Simulation summary

According to DFT (r2SCAN), the (102) tetragonal Nb₃VO₈ surface (space group P4̄m2) has a surface energy per unit area of 1.03 J m⁻². Experimentally, K0.5Bi0.5TiO3 (alloy, tetragonal, P4mm) has a density of 5.77 g/cm³ (ceramic, 298 K, X-ray density, powder XRD Rietveld). According to MS2, orthorhombic KBiTi₂O₆ (space group Pma2) has a volumetric mass density of 5.87 g/cm3. According to r²SCAN+rVV10, rhombohedral InAsSe₃ (space group R3m) has an average volume per atom of 24.2 Å3/atom. At the DFT (r2SCAN) level, tetragonal CuAg₂Zn₃ (space group P4/mmm) shows a calculated band gap of 0.00 eV. According to DFT (r2SCAN), monoclinic MgGaTiN₃ (space group Cc) has a hydrostatic piezoelectric coefficient dh of 2.7 pC/N, a maximum shear-mode piezoelectric charge coefficient of 14.2 pC/N and a highest piezoelectric coupling k² for thickness-shear vibration of 9.5 %. At the DFT (r2SCAN) level, cubic Pb₂AlTaO₆ (space group Fm3̄m) shows an E_f of -2.43 eV/atom. According to vdW-DF3-opt2, hexagonal Cs₂NaS (space group P6₃/mmc) has a magnetic moment per atom of 0.00 Bohr magnetons per atom. According to DFT (r2SCAN), ZnHfN2 (space group P3m1) has an elastic shear modulus of 93 GPa and a Young's modulus of 243 GPa. At the phonons at Γ and the response to a field (r²SCAN+rVV10) level, tetragonal NaIn₅Te₈ (space group I4̄m2) (temperature: 600, bands: hse06, carriers: holes, doping: 19) shows a relative permittivity εr (static, AMSET input) of 11.8 and a polar phonon effective energy ħω_eff of 14 meV. According to r²SCAN+rVV10, tetragonal Ba₈O₇ (space group P4/mmm) has a magnetic moment per atom of 0.00 Bohr magnetons per atom. At the r²SCAN, for the best-conducting or the mean polarisation level, cubic Sr₃LaO₄ (space group Pm3̄m) shows a photon energy at which the interband ε2 reaches 1 for the best-conducting or the mean polarization of 0.79 eV and a ħω_p of the lowest plasmon (most conductive polarisation or polarisation average) of 1.80 eV. According to hybrid DFT (HSE06), KH (space group P63/mmc) has a calculated minimum vertical gap between the valence and conduction bands of 4.42 eV. At the DFT (r2SCAN) level, the (10-1) surface of Ag2Hg3Ga2S2Cl6 (space group P-1) shows a surface energy per unit area of 0.07 J m⁻². At the DFT-PBEsol level, trigonal Pd₃Bi₅Te (space group P3m1) shows an average volume per atom of 25.5 Å3/atom. According to Boltzmann equation in r²SCAN, orthorhombic CoBO₃ (space group Pbca) has a proportion of κL due to wave-like phonon tunnelling at 300 K (Boltzmann equation, r2SCAN) of 1.00 % and a mean relative phonon linewidth at 300 K (BTE, r2SCAN) of 0.40 %. According to DFT (r2SCAN), the (112̄0) trigonal LuCuZnAsP surface (space group P3m1) has a surface energy per unit area of 1.02 J m⁻². At the DFT (r2SCAN) level, SnGeSi4 (space group P2/m) shows an E_f of 0.08 eV/atom. Experiment gives Fe3GeTe2 (P63/mmc) a saturation moment per atom of 0.7391 μB (2 K, vibrating-sample magnetometry). At the DFT (r2SCAN) level, Fe3GeTe2 (space group P63/mmc) (remark: the magnetic order is undecided) shows a magnetic moment per atom of 1.18 Bohr magnetons per atom. According to PBEsol, with HSE06's band energies, tetragonal SiP (space group P4₂/m) (carriers: holes) has a mobility of holes along the most favourable axis, computed using full matrix elements of 53 cm²/Vs, a hole mobility perpendicular to the c axis in a tetragonal, trigonal or hexagonal crystal of 53 cm²/Vs, a μh along c (tetragonal, trigonal or hexagonal) of 9 cm²/Vs, a p-type weighted mobility μp(md*/m0)^(3/2) of 63 cm²/Vs, a hole transport lifetime τtr of 22 fs and a magnitude of the Seebeck coefficient at a hole concentration of 10¹⁸ cm⁻³ in that model of 460 μV/K. At the DFT (r2SCAN) level, tetragonal MgBeSiS₄ (space group I4̄) shows a magnetic moment per atom of 0.00 Bohr magnetons per atom. At the hybrid DFT (HSE06) level, monoclinic In₂Te₃Se₂ (space group Cm) shows a calculated band gap of 1.89 eV. At the r²SCAN+rVV10 level, Ba3BiN (space group P63/mmc) shows a κ_lat along the a axis at 300 K from the phonon Boltzmann equation in r2SCAN of 0.89 W m⁻¹ K⁻¹, a κL along b at 300 K (r2SCAN, phonon BTE) of 0.89 W m⁻¹ K⁻¹, a c-axis phonon thermal conductivity κph at T = 300 K (Boltzmann transport equation, r²SCAN meta-GGA) of 2.79 W m⁻¹ K⁻¹, a MFP below which phonons contribute 50% of κ_lat at 300 K (r²SCAN, BTE) of 8.6 nm, a κL (avg., isotopically pure, 300 K, r2SCAN-BTE) of 1.53 W m⁻¹ K⁻¹ and a Γ_4ph/Γ_total of heat-carrying phonons at 300 K (r2SCAN, BTE) of 13.9 %. According to DFT (r2SCAN), orthorhombic LiNiSi (space group Pnma) has an average volume per atom of 13.0 Å3/atom. According to Boltzmann equation in PET-MAD, on a structure that the potential relaxed and DFT didn't, rhombohedral BaThAsP (space group R3m) (temperature: 300) has an off-diagonal share of the lattice thermal conductivity at 300 K in an MLIP-based BTE calculation of 0.63 %, a Γ_4ph/Γ_total of heat-carrying modes (300 K, BTE, ML potential) of 8.3 %, a phonon mean free path at 50% cumulative lattice thermal conductivity at 300 K (BTE, machine-learning potential) of 48.2 nm, a κ_lat (a axis, 300 K, MLIP-BTE) of 6.65 W m⁻¹ K⁻¹, a MLIP-based phonon thermal conductivity in the b direction at 300 K from Boltzmann transport theory of 6.65 W m⁻¹ K⁻¹ and a c-axis κ_lat at 300 K from Boltzmann transport with a machine-learned force field of 4.83 W m⁻¹ K⁻¹. According to r²SCAN, from the Fermi surface, monoclinic PaRuGe (space group P2₁/m) has an average plasma frequency ωp of 2.23 eV. At the DFT (r2SCAN) level, ScTi2B6 (space group P6/mmm) (spin-orbit: if heavy) shows a r2SCAN resistivity of a square wire of width 8 nm at 300 K, including any spin-orbit correction of 20.4 μΩ-cm. According to DFT (r2SCAN), tetragonal CaPr₂YZn₂ (space group P4mm) (remark: 4f moments left out) has a magnetic moment per atom of 0.00 Bohr magnetons per atom. According to DFT (r2SCAN), monoclinic Ca₇LaPt₂ (space group C2/m) has an elastic shear modulus of 9 GPa and a Young's modulus of 23 GPa. At the DFT (r2SCAN) level, RuTe2 (space group Pa-3) shows an elastic shear modulus of 85 GPa and a Young's modulus of 207 GPa. At the DFT (r2SCAN) level, orthorhombic Sc₃TiN₄ (space group Cmmm) (spin-orbit: if heavy) shows a phonon-limited resistivity at 300 K along the most conductive direction (r2SCAN, with any spin-orbit correction) of 13.56 μΩ-cm, a resistivity anisotropy ρ_max/ρ_min (r2SCAN, with any spin-orbit correction) of 1.18, a phonon-limited resistivity at 77 K from the Ziman formula (r2SCAN, including any spin-orbit correction) of 0.73 μΩ-cm, a temperature coefficient of resistivity (TCR) due to electron-phonon scattering at 300 K of 0.494 % per K, an electron Drude lifetime τD at T = 300 K from r2SCAN, with spin–orbit correction if any of 14.9 fs and a r²SCAN intraband plasma frequency with spin-orbit coupling correction, if any of 4.69 eV. At the r²SCAN+rVV10 level, LaAcO2Te (space group P3m1) shows an elastic shear modulus of 44 GPa and a Young's modulus of 114 GPa. According to DFT (r2SCAN), orthorhombic HoScHg (space group Pnma) (remark: 4f levels left out) has a calculated band gap of 0.00 eV.